First-principles data

Within DFT (PBE), InGaN2 (space group Pmc21) (-0.5% uniaxial strain along [001]) (remark: doubtful) is found to have an axial stress under uniaxial loading (tensile positive) of -1.124 GPa.
Within DFT (r2SCAN), dhcp Al (pressure: 6 GPa) is found to have a volume per atom of 15.0 Å³ per atom. When Al (Fm-3m) at ambient pressure is measured, the volume is 16.41 Å³/atom (diffraction).
LiO (space group P42/mmc) (same cell size and shape as AgO) was studied in HSE06+D3(BJ), where its calculated band gap E_g equals 0.00 eV. When unstrained LiO (P63/mmc) is measured, the optical gap is 3.0 eV (powder, 295 K, UV/Vis diffuse reflectance).
Within DFT (r2SCAN), MgZn2Te3 (space group Imm2) (biaxial ε_∥ = +2%, (001) plane) is found to have a d_max from Mg to its first coordination shell of 2.814 Å and an ε_⊥ (normal to the (001) plane) of -2.356 %.